Computed values

According to PBE, for the best-conducting or the mean polarisation, cubic HfMoSi in F-43m, cubic (wavelength: 633, thickness: 10) has a ħω_p of the lowest plasmon (most conductive polarisation or polarisation average) of 18.51 eV.
At the r2SCAN level, rhombohedral CsLiPb2Te3 in R3m, rhombohedral shows an optical permittivity ε_opt of 9.49.
According to r2SCAN, trigonal Sr2P in P-3m1, trigonal has a net spin moment of 0.00 μB/atom.
According to r2SCAN, trigonal Ni2BeSi2 in P-3m1, trigonal has a room-temperature resistivity of 7.0 uOhm cm.
At the HSE06 with spin-orbit coupling level, PbBiO2Cl in I4mm shows a fraction of the CBM spin texture along a single axis (HSE06) of 50 %, a CBM spin splitting (HSE06) of 90 meV, a HSE06 band gap including spin-orbit coupling of 2.61 eV, a VB-edge spin splitting Δv from HSE06 of 1 meV, a HSE06-calculated overall uniaxial share of spin polarisation at the conduction band edge of 50 % and a direct–fundamental bandgap difference ΔEg in HSE06 with SOC of 0.03 eV. Measurements on PbBiO2Cl (alloy, I4/mmm) find a band gap of 2.55 eV (optical absorption edge).
According to r2SCAN, rhombohedral Li7Mg4N5 in R3m, rhombohedral has a ⁷Li NQR frequency of 0.381 MHz and a quadrupole coupling constant CQ of ⁷Li of 0.761 MHz.
According to r2SCAN, Sr4Al4Si4H3 in P3m1 has a net spin moment of 0.00 μB/atom.
At the r2SCAN with the coupling to phonons level, Mg3ZrN in P3m1 shows a Sommerfeld constant γ from r2SCAN of 3.38 mJ/(mol K²).
According to r2SCAN, tetragonal LaPd2Ge2 in I4/mmm, tetragonal has a net spin moment of 0.00 μB/atom.
According to r2SCAN, rhombohedral RbBiTi2O6 in R3m, rhombohedral has a crystallographic density Dx of 6.27 g/cm³, a ΔE vs. competing phases of 61 meV/atom and a cohesive energy Ec of 5.53 eV per atom.
At the evGW0 from r2SCAN level, monoclinic Li2GeO3 in Cc, monoclinic shows an evGW0 direct band gap of 6.99 eV. In the lab, Li2GeO3 (Cmc21) shows an optical gap of 6.0 eV.
At the HSE06 level, LiNbO3-type ZnGeO3 in R3c shows a calculated energy gap of 3.72 eV.
At the r2SCAN level, rhombohedral InGeTe3 in R-3, rhombohedral shows a CBM effective mass of 0.13 mₑ.
At the r2SCAN+rVV10 level, monoclinic BiNbO2Cl4 in Pm, monoclinic shows an energy separation between the highest and second-highest valence bands at the VBM k-point of 1.11 eV and a smallest energy separation to the next band among states near the valence band maximum of 0.99 eV.
At the r2SCAN level, tetragonal CaMgSi2P4 in I-4, tetragonal shows a crystallographic density Dx of 2.39 g/cm³, a ΔE vs. competing phases of 65 meV/atom and a cohesive energy Ec of 3.94 eV per atom.
At the r2SCAN+rVV10 level, tetragonal LiHg2GaSe4 in I-4, tetragonal shows a crystallographic density Dx of 6.43 g/cm³, a ΔE vs. competing phases of 15 meV/atom and a cohesive energy Ec of 2.75 eV per atom.